{"compound": "PbSnO3", "space_group": "Amm2, no. 38", "method": "DFT-LDA", "atomic volume [Å³/atom]": 13.3, "expt.": "PbSnO3 (Fd-3m): volume 15.39 Å³/atom (diffraction)"}